{"formula": "NaLi2O9", "sg": "Imm2", "xc": "DFT (PBEsol)", "polycrystalline longitudinal sound velocity [km/s]": 5.116, "transverse elastic wave velocity in the polycrystal [km/s]": 2.778, "Debye temperature derived from elastic moduli [K]": 421.2}
{"formula": "MgIn₂ZrN₄", "sg": "I4̄2m", "xc": "hybrid DFT (HSE06)", "computed bandgap energy [eV]": 2.43}
{"formula": "ordered GaSb₀.₄As₀.₆", "sg": "Cm", "xc": "PET-OMAD-S (machine-learned potential)", "formation energy from the elements [eV atom⁻¹]": -0.22}
{"formula": "beta-barium hexafluorozirconate", "case": "ε_biax = -1.5% in the (001) plane", "xc": "DFT (PBEsol)", "volume per atom [Å³/atom]": 14.7, "measured": "unstrained BaZrF6 (Cmme): volume = 15.02 Å³/atom (293 K, diffraction)"}